When a two-dimensional crystal of Nb2MoReSeS7 (under an in-plane biaxial strain of +1.5%) is calculated with PBEsol (remark: doubtful), the vacuum work function is 5.48 eV. As measured, AgAlO2 (P63/mmc) has a volume of 11.09 Å³/atom (diffraction). We ran PBE on AgAlO2 (space group R-3m) and found that its mean atomic volume is 10.8 Å^3/atom. When Al$_{4}$PSb$_{3}$ (space group P$\bar{4}$3m) (on the lattice of Al4As3P) is calculated with B3LYP, the calculated energy band gap is 1.79 eV. When As$_{3}$B$_{4}$Sb (space group Cm) (-3% biaxial strain in the (001) plane, other dimensions held) is calculated with PBEsol (remark: doubtful), the static ε$_{r}$ is 10.5. We ran LDA on CaLi9Co2 (space group P6/mmm) and found that its total magnetic moment per atom is 0.18 μ_B/atom. When GeHf$_{2}$Si$_{3}$V$_{2}$ (space group Pm) (+2.4% biaxial strain in the (001) plane) is calculated with SevenNet-0 (machine-learned potential), the mean atomic volume is 15.6 Å^3/atom. We ran PBE on Ti2HgN2 (space group P4mm) and found that its density of electronic states g(E) within roughly 0.2 eV on either side of the Fermi level is 0.522 states/eV per atom. We ran PET-OMat-S (machine-learned potential) on tantalum monoarsenide (space group I4$_{1}$md) (-3% biaxial strain in the (110) plane) and found that its strain energy E$_{s}$ is 44.29 meV atom⁻¹ and its mean in-plane stress σ$_{∥}$ (positive = tensile) is -14.25 GPa. We ran PBE on Si5GeN8 (space group Pm) (+1% biaxial strain in the (001) plane) (remark: doubtful) and found that its strain energy E$_{s}$ is 2.880 meV atom⁻¹. We ran r2SCAN on Ag$_{2}$As$_{2}$Ba (space group I4/mmm) (at 20 GPa) and found that its density of electronic states g(E) within roughly 0.2 eV on either side of the Fermi level is 0.345 states/eV per atom. We ran PBEsol on Li$_{2}$MgPb (space group P6$_{3}$/mmc) and found that its lowest zone-center optical phonon frequency (negative if imaginary) is -41.66 cm^-1. When a 2D sheet of hafnium nitride bromide (+3% biaxial strain in its plane) is calculated with PBE, the strain energy E$_{s}$ is 23.38 meV atom⁻¹ and the mean normal membrane stress (tension positive) is 4.912 N/m. We ran PBE on AlGaInP$_{3}$ (space group Imm2) (-1% biaxial strain in the (001) plane) and found that its a-axis lattice constant is 3.950 Å, its unit-cell parameter b is 3.956 Å, its c-axis lattice parameter is 17.16 Å, its density is 3.770 g/cm^3, its mean distance to the closest neighbouring atom is 2.413 Å and its smallest first-neighbour distance of aluminum is 2.383 Å. We ran PET-OMat-S+D3(BJ) (machine-learned potential) on Sb$_{2}$Se$_{2}$Te (space group R$\bar{3}$m) (+1% biaxial strain in the (0001) plane) and found that its lowest zone-center optical phonon frequency (negative if imaginary) is 59.49 cm^-1. When Cd$_{5}$Hg$_{3}$Te$_{8}$ (space group Pm) (Pm order with 33% unlike pairs) is calculated with r2SCAN, the ΔH$_{f}$ is -0.42 eV per atom. When CdSeTe$_{2}$Zn$_{2}$ (space group Cm) (-2.4% biaxial strain in the (010) plane) is calculated with PBEsol, the mean atomic volume is 27.1 Å^3/atom.